| Crystal | Space group | System | experiment | Method | Result |
|---|---|---|---|---|---|
| magnesium indium sulfide | P4122 | - | MgIn2S4 (Fd-3m): volume 21.80 Å³/atom (diffraction) | HSEsol | atomic volume 21.6 Å³/atom |
| CrCoGe | P63/mmc | - | - | r2SCAN+DMFT at 600 K with a fixed double counting | relative change in resistivity for a tenfold reduction in the assumed scattering rate 17 %; DMFT power factor in the paramagnetic state at 600 K 0.4 μW/(cm K²); electronic contribution to the thermal conductivity of the paramagnetic phase at 600 K (DMFT) 11.0 W m-1 K-1 |
| SrPbGeO5 | P-1 | - | - | r²SCAN | ΔEf -1.95 eV per atom |
| antifluorite Mg2Ge | Fm-3m | - | density 3.08 g/cm³ (antifluorite) | r²SCAN | mass per unit volume 3.14 g/cm3; energy relative to the most stable decomposition products -103 meV atom⁻¹; atomization energy per atom 2.79 eV per atom |
| Pb3O4 | Pbam | (100) surface | - | r²SCAN | surface energy 0.32 J m⁻² |
| Y2CuTe | Cmcm | - | - | Boltzmann equation in r2SCAN | coherence fraction κC/(κP + κC) at room temperature from r2SCAN BTE calculations 6.42 %; mean relative phonon linewidth at room temperature (BTE, r2SCAN) 2.06 % |
| murchisite (Cr5S6) | P-31c | (0001) facet | - | r²SCAN | work function Φ 4.27 eV |
| Hf2MoCr3 | R-3m | start: HSE06 | - | G₀W₀@HSE06 with spin-orbit coupling | G0W0 class margin 0.03 eV; E_inv (G0W0, negative for inverted bands) -0.62 eV |